{"formula": "orthorhombic KGaSb4", "sg": "No. 62", "case": "substitutional aluminum on the gallium site, 1/8 substitution", "xc": "DFT-r2SCAN", "substitutional energy [eV]": -0.01}
{"formula": "rhombohedral Sr2P", "sg": "No. 166", "xc": "r2SCAN+SOC", "density of states N(E) averaged over approximately E_F ± 0.2 eV [states/eV per atom]": 0.446, "mean Fermi speed [10⁵ m/s]": 3.934}
{"formula": "MnAl2", "sg": "Fddd", "case": "(010) surface, 9.8 Å film", "xc": "DFT-PBEsol", "density of states N(E) averaged over approximately E_F ± 0.2 eV [states/eV per atom]": 0.553, "DOS spin polarization near E_F [%]": -64.60, "largest atomic spin magnetic moment [μB]": 2.537}
{"formula": "tetragonal CaAg2Zn2 (100) surface", "sg": "No. 139", "case": "8.3 Å thick", "xc": "r2SCAN+D3(BJ)", "calculated bandgap [eV]": 0.00}
{"formula": "orthorhombic ZrNiGe (001) surface", "sg": "No. 62", "case": "14.6 Å thick", "xc": "DFT-PBEsol", "work function Φ [eV]": 3.59}
{"formula": "rhombohedral K2MgC2O6", "sg": "No. 166", "case": "neutral vacant magnesium site, supercell of 44 atoms", "xc": "DFT (LDA)", "remark": "doubtful: the moment doesn't fit the electron count, so bands are partly filled on this k-mesh", "total magnetic moment per cell [μB]": 1.364, "largest atomic spin magnetic moment [μB]": 0.073}
{"formula": "monoclinic Y3Cu2Zn4", "sg": "No. 12", "xc": "WC", "density of states N(E) averaged over approximately E_F ± 0.2 eV [states/eV per atom]": 0.852}
{"formula": "tetragonal Ti3Ru2Fe", "sg": "No. 123", "case": "substitutional manganese on the ruthenium site, doped with 12.5% manganese", "xc": "LDA (VWN)", "remark": "doubtful: the average over energy may be far from the value at the Fermi level itself, and can even change the other way", "density of states N(E) averaged over approximately E_F ± 0.4 eV [states/eV per atom]": 0.416}
{"formula": "monoclinic PbCd3S4", "sg": "No. 6", "xc": "r2SCAN+rVV10", "calculated largest spacing between adjacent energy levels near the Fermi level [eV]": 1.457, "calculated E_LUMO − E_HOMO [eV]": 1.457}
{"formula": "orthorhombic HfRuSi", "sg": "No. 62", "xc": "r2SCAN+D3(BJ)-ATM", "average volume per atom [Å³/atom]": 15.6}
{"formula": "BeHg3Te4", "sg": "I-42m", "case": "(100) surface, 6.3 Å film", "xc": "TASK", "EA [eV]": 3.87}
{"formula": "tetragonal Sc5SnBi4 (110) surface", "sg": "No. 87", "case": "19.8 Å thick", "xc": "DFT-PBEsol", "E_surf [J m-2]": 0.87}
{"formula": "triclinic Zn11CdS2Se10", "sg": "No. 1", "case": "middle dopant–dopant configuration", "xc": "DFT-HSE06", "closest separation of the Cd atom pair [angstrom]": 5.636}
{"formula": "monoclinic ZrTi2Nb6 (110) surface", "sg": "No. 12", "case": "8.3 Å thick", "xc": "PET-MAD-S 1.6 (machine-learned potential)", "E_surf [J m-2]": 2.34}
{"formula": "tetragonal CoAl4", "sg": "No. 139", "case": "substitutional gallium on the aluminum site (12-fold site), 1/36 substitution", "xc": "DFT-HSE06", "substitutional energy [eV]": 0.07}
{"formula": "MgAg3", "sg": "P63/mmc", "lab value": "MgAg3 (Pm-3m): volume = 17.34 Å³/atom (diffraction)", "xc": "EAM (force field)", "average volume per atom [Å³/atom]": 18.3}
{"formula": "tetragonal RuIr2Co", "sg": "No. 119", "case": "substitutional silver on the iridium site (site 1 of 2), 1/16 substitution", "xc": "BLYP", "remark": "doubtful", "largest atomic spin magnetic moment [μB]": 0.069}
{"formula": "monoclinic Cu2CdGeS3Te", "sg": "No. 8", "case": "substitutional palladium on the copper site, 1/8 substitution", "xc": "PBEsol+DMFT", "largest paramagnetic-state d-shell local moment at long times [μB]": 0.045, "largest equal-time local magnetic moment of any d shell [μB]": 0.484}
{"formula": "rhombohedral CaScS2", "sg": "No. 166", "case": "neutral vacant scandium site, supercell of 28 atoms", "xc": "DFT-r2SCAN", "mean outward relaxation of the nearest neighbours around the defect [angstrom]": 0.102, "max. displacement of host atoms [angstrom]": 0.111}
{"formula": "rhombohedral Cd2Zn5S5Se2", "sg": "No. 160", "case": "substitutional antimony on the selenium site (next to 1 Cd and 3 Zn), doped with 25% antimony", "xc": "DFT-HSE06", "calculated E_LUMO − E_HOMO [eV]": 0.000}
{"formula": "tetragonal Cs2MoOBr5 (100) surface", "sg": "No. 107", "case": "15.0 Å thick", "xc": "r2SCAN+D3(BJ)", "EA [eV]": 4.57}
{"formula": "inverse Heusler Mn2CoGe", "sg": "No. 216", "xc": "vdW-DF-cx", "calculated bandgap [eV]": 0.00}
{"formula": "Rb6TeSF2", "sg": "Fm-3m", "xc": "B3PW91", "average volume per atom [Å³/atom]": 32.9}
{"formula": "triclinic MgPb3Sn2Te6", "sg": "No. 2", "case": "neutral tin-on-tellurium antisite (next to 2 Mg, 3 Pb and 1 Sn), 36-atom supercell, referenced to the pure elements", "xc": "DFT-HSE06", "remark": "doubtful: it includes the strain energy of another functional's geometry", "formation energy E_f [eV]": 2.54}